Simulation summary

* CoGeW (Pnma): PET-OMat-S (machine-learned potential) Voigt–Reuss–Hill shear modulus 87.59 GPa, polycrystalline Young's modulus (Hill) 233.2 GPa, polycrystalline Poisson's ratio ν (Hill average) 0.331, v_L (polycrystal) 5.172 km/s, shear sound speed (polycrystalline) 2.598 km/s, Debye characteristic temperature from elastic data 364.7 K
* PtS2SnTe2 (Imm2), +2% strain along the [010] axis, no transverse cell relaxation: r²SCAN DOS within ~0.4 eV of E_F 0.185 states/eV per atom, E_strain 1.892 meV per atom, uniaxial stress (tension positive) 1.154 GPa
* ordered Cs0.5Rb0.5MgSb0.75As0.25 (I4mm), constrained to the Cs2K2Mg4Sb3As lattice: HSE06 Debye characteristic temperature from elastic data 187.4 K
* Ruddlesden-Popper FeO4Sr2, spin-parallel state: HSE06 highest spin moment of any atom 3.648 μ_B [measured: FeO4Sr2 (I4/mmm): ordered moment = 3.5 μB (for Fe, the largest in a cycloid that falls to 1.9 μB, at 1.8 K, by neutron diffraction, on a powder)]
* Sc2VAsO8 (Amm2), +1.5% biaxial strain in the (001) plane: G0W0+BSE binding energy E_b of the lowest-energy direct exciton 1.237 eV, energy of the lowest optically active exciton 4.487 eV, optical reflectance for 589 nm light 11.06 %, 589 nm refractive index 1.997
* HgKS (C2/m): PBEsol (remark: without LO-TO splitting) top zone-centre optical mode 218 cm-1
* AlN2Ti7 (Fm-3m): r²SCAN average volume per atom 14 A^3/atom
* MgZn2Te3 (Cm): r²SCAN enthalpy of formation -0.7 eV per atom